## CdBF₄I [No. 12]
r²SCAN+rVV10 shifted to the HSE06 gap results
refractive index extrapolated to infinite wavelength: 1.69
clamped-ion dielectric permittivity ε(∞): 2.85
refractive index at 589 nm: 1.72
birefringence Δn at long wavelengths: 0.225
birefringence value (Δn) at λ = 589 nm: 0.260
Abbe's number: 27

## Ca₃Sb₄ [No. 43]
r²SCAN+rVV10 results
atomic volume: 29.6 Å^3/atom

## CsSrBr2Cl [P4/mmm]
r²SCAN+rVV10 results
mh (∥ ab): 1.3 mₑ

## Pd₂Ni₂Zr₃Sb₄ [No. 6]
r2SCAN results
second-order elastic constant C44: 48.5 GPa
second-order elastic constant C55: 36.9 GPa
second-order elastic constant C66: 47.1 GPa
second-order elastic constant C15: 0.0 GPa
second-order elastic constant C25: -10.5 GPa
second-order elastic constant C35: 0.7 GPa

## RaSr₂P₂O₈ [No. 166]
r2SCAN results
density-of-states mass of conduction electrons: 0.47 mₑ
NC (300 K): 8e+18 cm^-3
energy separation between the two lowest conduction bands: 0.35 eV
hole effective mass: 4.5 mₑ
density of states effective mass of holes: 12 mₑ
valence band effective density of states Nv at room temperature: 1.1e+21 cm^-3

## Ti-umbite (K₂TiSi₃O₉·H₂O)
r2SCAN results
atomic volume: 12.7 Å^3/atom
expt.: volume = 12.79 Å³/atom (293 K, diffraction)

## AlNi₃Ca₂Si₄ [No. 115]
r2SCAN results
small-sphere absorption in water over the 400–700 nm range: 21 μm²/μm³
small-sphere absorption in water over the 700–1350 nm range: 7.3 μm²/μm³

## Rh₆MoV [No. 123]
r2SCAN results
Mo NQCC (absolute value): 0.030 MHz
Mo NQR frequency ν_NQR (highest line): 0.009 MHz